Simulation summary

c-silicon | DFT (PBEsol) | mean atomic volume: 20 A^3/atom [expt.: volume 20.02 Å³/atom (298 K, diffraction)]
In5P4As (I-4), at 4 GPa | DFT (PBE) | mean atomic volume: 25 A^3/atom
sodium lanthanum titanate (NaLaTi2O6) (P4/mmm), +0.8% [110] uniaxial strain | PET-OMAD-S+D3(BJ) (machine-learned potential) | mean atomic volume: 11 A^3/atom
Zr2HfC3 (I4/mmm) | PET-MAD-S 1.6 (machine-learned potential) | mean atomic volume: 13 A^3/atom
Sb2TiAlO6 (I4/m), 12 GPa | DFT-LDA | mean atomic volume: 10 A^3/atom
C49 hafnium disilicide (Cmcm) | r2SCAN meta-GGA | mean atomic volume: 16 A^3/atom [expt.: volume 16.23 Å³/atom (diffraction)]
W2Mo2S7Te (P3m1) | PET-OMAD-S+D3(BJ) (machine-learned potential) | mean atomic volume: 17 A^3/atom
MgCdS2 (P4/mmm) | DFT (PBEsol) | mean atomic volume: 19 A^3/atom
Ti2VTa2C5 (R-3m) | DFT (PBEsol) | mean atomic volume: 10 A^3/atom
LaYAl2O6 (R32), under biaxial strain of +2% in the (0001) plane | PET-MAD-S 1.6 (machine-learned potential) | mean atomic volume: 11 A^3/atom
CoNiGeSi (P2_1) | DFT-LDA | mean atomic volume: 11 A^3/atom
iron platinum (FePt) (P-6m2) | EAM (force field) | mean atomic volume: 12 A^3/atom [expt.: FePt (P4/mmm): volume 13.80 Å³/atom (diffraction)]